CdI2-type TiCl2 by GGA-PBEsol → magnetization M 0.00 Bohr magnetons per atom
Tl4Ta2S11 in P-1, on the r2SCAN+rVV10 structure by G0W0 from PBE → calculated minimum vertical gap between the valence and conduction bands 2.33 eV
calcite-type CdCO3 by RPBE, Reuss's bound, as under hydrostatic pressure → bulk modulus 72 GPa; vs measured: bulk modulus 98 GPa (powder, 295 K, X-ray P-V data to 7.3 GPa)
V in Im-3m by r²SCAN → V spin moment 0.00 μB